Calculated properties

- MgCa2Sr2Ba [I-4m2, No. 119]: r²SCAN D_calc 2.450 g/cm^3, mean distance to the closest neighbouring atom 3.842 Å, a-axis lattice constant 5.977 Å, unit-cell parameter c 31.64 Å, mean interatomic distance between calcium and its 13 nearest neighbouring atoms 4.109 Å, mean interatomic distance between strontium and its 13 nearest neighbouring atoms 4.108 Å
- IrNi2Co9 [P-62m, No. 189]: HSE06 (remark: doubtful: the run may have ended in a false, metastable or unconverged electronic or spin state) net magnetic moment μ 1.6 Bohr magnetons per atom
- PtBaSO6 [P312, No. 149]: evGW@r2SCAN calculated smallest valence-to-conduction band gap at the same k-point 4.952 eV
- rocksalt InP [Fm-3m, No. 225], -2.25% uniaxial strain along [111]: r2SCAN-L V/N 21 Å^3/atom [experimental value: unstrained InP (F-43m): volume = 25.41 Å³/atom (diffraction)]
- Ca2Sr2BaO5 [C2/m, No. 12]: rigid-ion Morse (force field) V/N 16 Å^3/atom
- AlNi [Pmmn, No. 59]: optB88-vdW V/N 13 Å^3/atom [experimental value: AlNi (Pm-3m): volume = 11.96 Å³/atom (diffraction)]
- monoclinic SiAs [C2/m]: HSE06+D3(BJ) V/N 21 Å^3/atom
- AlW2Zr3C2 [P3m1, No. 156]: PBEsol DOS within ~0.2 eV of E_F 0.740 states/eV per atom